Calculated properties

At the r2SCAN+D4 level, SiOCl2 [No. 12] shows a calculated band gap of 6.09 eV. At the r2SCANh level, TlTaO3 [Pm-3m] shows a calculated band gap of 1.49 eV. At the HSE06 level, DyB3O6 [No. 15] (remark: 4f levels left out) shows a calculated band gap of 7.06 eV. At the r2SCAN+D4 level, GeSb3AsTe4 [No. 156] shows a volume of 29.5 Å³ per atom. According to AFQMC on cohesion (against r2SCAN), wurtzite CuH has a correction by AFQMC to the cohesive energy of -0.07 eV per atom. According to r2SCAN, ThNiP [No. 187] has an energy of formation of -1.28 eV per atom. According to PBE, gittinsite (CaZrSi2O7) has a volume of 12.7 Å³ per atom. In the lab, it shows a volume of 12.38 Å³/atom (diffraction). According to r2SCAN+U, Ca2BiCrO6 [No. 36] (remark: the magnetic order is undecided) has a net moment of 0.10 μB per atom. According to r2SCAN, HfTiNb2Ge [No. 119] has a density of 8.97 g/cm³, an energy above competing phases of 61 meV/atom, a cohesive energy of 5.95 eV/atom and a states at Fermi level of 0.77 per eV per atom. According to r2SCAN, MnHg7O2 [C2/m] has a volume of 20.5 Å³ per atom. According to r2SCAN+U, Cu2MnO4 [No. 74] has a density of 5.79 g/cm³, an energy above competing phases of 16 meV/atom and a states at Fermi level of 0.15 per eV per atom. According to PBE, SrHfO3 [Pnma] has a density of 7.48 g/cm³, an energy above competing phases of -45 meV/atom and a cohesive energy of 6.81 eV/atom. Measurements on it find a density of 7.6 g/cm³ (orthorhombic perovskite). According to r2SCAN, Cu2FeVO4 [P21/m] has an energy of formation of -1.54 eV per atom. At the r2SCAN+U level, Sr2FeWO6 [No. 103] shows a density of 6.55 g/cm³ and an energy above competing phases of 65 meV/atom. At the r2SCAN+rVV10 level, KCaCl3 [No. 62] shows a net moment of 0.00 μB per atom. At the PBE level, ScCrB4 [No. 65] shows a density of 4.33 g/cm³, an energy above competing phases of 8 meV/atom, a cohesive energy of 6.24 eV/atom and a states at Fermi level of 0.07 per eV per atom.